Ti3Ta2Al11 (P4mm) | PBE | density of states N(E) averaged over approximately EF ± 0.4 eV 0.408 states/eV per atom
MgCuP (Pnma), shear strain of +1.5% between the [100] and [001] directions | r²SCAN | calculated Eg^dir 1.084 eV
MgSnO2 (P21/m) | r²SCAN+D3(BJ) | lattice parameter a 4.928 angstrom | b 3.488 angstrom | unit-cell edge length c 7.434 angstrom | mass density 4.672 g/cm³ | average nearest-neighbor distance 2.022 angstrom | conventional unit cell angle β 103.2 degrees
KCdCl3 (potassium cadmium trichloride) (Pm-3m) | PBE | electron band mass 0.25 m0
RuNiGe2 (P4/mmm) | SevenNet-l3i5 (machine-learned potential) | lowest zone-center optical phonon frequency (negative if imaginary) 93.30 1/cm
CsZnF3 (Pm-3m) | LDA | bulk modulus B 93 GPa
W2PtGe5 (P4/mmm) | PET-OMat-S (machine-learned potential) | C11 83.75 GPa | C12 162.3 GPa | C13 133.1 GPa | C33 153.4 GPa | C44 6.93 GPa
WSSe (P-3m1), shear strain of +4.5% between the [1-100] and [11-20] directions | LDA | calculated Eg^dir 1.755 eV [measured: WSSe (alloy, P63/mmc): optical gap = 1.77 eV (1 layer, micro-photoluminescence peak)]
CO2 (carbon dioxide) (Fm-3m) | r²SCAN | calculated band gap 0.00 eV
CaSrHf2O6 (P4/mmm) | PBEsol (remark: doubtful) | mh* (harmonic average over directions) 1.221 m0
ordered ZrS0.5Se1.5 (P3m1), keeping the Sn2SSe3 lattice | B3LYP | calculated band gap 1.48 eV
AuGaCl4 (C2/m), at 1 GPa | PBE+D3(BJ) (remark: doubtful) | mh* (harmonic average over directions) 2.897 m0
CuS (copper(II) sulfide) (P42/mmc) | MACE-MPA-0 (machine-learned potential) | volume 18.0 Å3/atom [measured: CuS (P63/mmc): volume = 16.97 Å³/atom (diffraction)]
MgScGaO4 (R3m), biaxial ε∥ = +1.6%, (0001) plane | PET-OMAD-S (machine-learned potential) | volume 11.4 Å3/atom
GaYN2 (P3m1) | SevenNet-0+D3(BJ) (machine-learned potential) (remark: doubtful: it relaxed to a cell whose proportions differ from the given one's by over 8%) | C44 42.36 GPa | νH 0.387 | vL (polycrystal) 5.634 km s⁻¹ | isotropic aggregate VS 2.416 km s⁻¹ | Debye characteristic temperature from elastic data 329.0 K
HfPtS4 (P2/m), biaxial ε∥ = +1%, (100) plane | PBE+D3(BJ) | d_max from S to its first coordination shell 2.549 angstrom | lattice strain Δd/d0 of the (100) planes -0.892 %
MnPt2Co9 (P-3m1) | PBEsol | density of states N(E) averaged over approximately EF ± 0.4 eV 1.353 states/eV per atom | spin polarisation in the vicinity of the Fermi level -33.79 % | maximum spin magnetic moment on a single atom 2.660 μB
VReS2Te2 (P-6m2) | LDA (remark: doubtful: it includes the strain energy of another functional's geometry) | formation enthalpy -0.47 eV/atom
PbGe5C2 (P3m1) | rev-vdW-DF2 | density of states N(E) averaged over approximately EF ± 0.2 eV 0.374 states/eV per atom
alpha-SnO (P4/nmm) | PBEsol+D3(BJ) | lowest zone-center optical phonon frequency (negative if imaginary) 118.0 1/cm
CoNiO2 (R-3m), (0001) in-plane biaxial strain of -3.6%, no out-of-plane cell relaxation | PBEsol | density of states N(E) averaged over approximately EF ± 0.2 eV 0.487 states/eV per atom | Fermi velocity averaged over the Fermi surface 1.775 10⁵ m/s | spin polarisation in the vicinity of the Fermi level -97.47 % | maximum spin magnetic moment on a single atom 2.212 μB | energy relative to the unstrained structure 32.11 meV per atom | mean in-plane stress σ∥ (positive = tensile) -17.87 GPa
MoTiB2 (I41md) | PBEsol (remark: doubtful: it includes the strain energy of another functional's geometry) | formation enthalpy -0.89 eV/atom
ZrTiO4 (I41/a) | rigid-ion Morse (force field) | volume 11.0 Å3/atom
wurtzite zinc sulfide (P63mc) | r²SCAN (remark: without LO-TO splitting) | maximum zone-center phonon frequency (no LO-TO splitting) 343 1/cm [measured: ZnS (F-43m): highest zone-centre phonon = 277 cm⁻¹ (Raman scattering at room temperature)]